When FeSi-type ruthenium monosilicide (-1% biaxial strain in the (111) plane) is calculated with DFT-r2SCAN, the cell volume per atom is 13 Å³/atom.

When ZrIrRhIn in I-4m2 is calculated with HSE12s, the cell volume per atom is 17 Å³/atom.

When ordered Mg0.5Zn0.5Zr in P4mm, No. 99 is calculated with HSEsol+SOC, the cell volume per atom is 20 Å³/atom.

We ran HISS on hexagonal Sc3In and found that its cell volume per atom is 23 Å³/atom. Experiment gives it a volume of 23.13 Å³/atom (diffraction).

When SO3 in P21/c is calculated with r2SCAN+D3(BJ)+SOC, the cell volume per atom is 13 Å³/atom. As measured, SO3 (P21/c) has a volume of 13.78 Å³/atom (diffraction).

We ran DFT-r2SCAN on ordered RuRh2In0.5Ga2.5 in I4/mmm, No. 139 and found that its cell volume per atom is 14 Å³/atom.

We ran DFT-HSE06 on NaCl-type gallium(II) telluride and found that its cell volume per atom is 25 Å³/atom. When GaTe (C2/m) is measured, the volume is 29.94 Å³/atom (diffraction).

We ran r2SCAN+D3(BJ) on CdI2-type hafnium disulphide (+0.5% biaxial strain in the (0001) plane) and found that its cell volume per atom is 22 Å³/atom.

We ran TM on Au2PdSn in I-4m2 and found that its cell volume per atom is 17 Å³/atom.

We ran SCAN+rVV10 on Sc6WO12 in R-3 and found that its cell volume per atom is 11 Å³/atom. In experiments on it, the volume is 11.66 Å³/atom (diffraction).

When GeSi5 in Cmc21 is calculated with DFT-r2SCAN, the cell volume per atom is 22 Å³/atom.

When LaCuAl6 in P4/mmm, No. 123 is calculated with PET-OMAD-S (machine-learned potential), the cell volume per atom is 19 Å³/atom.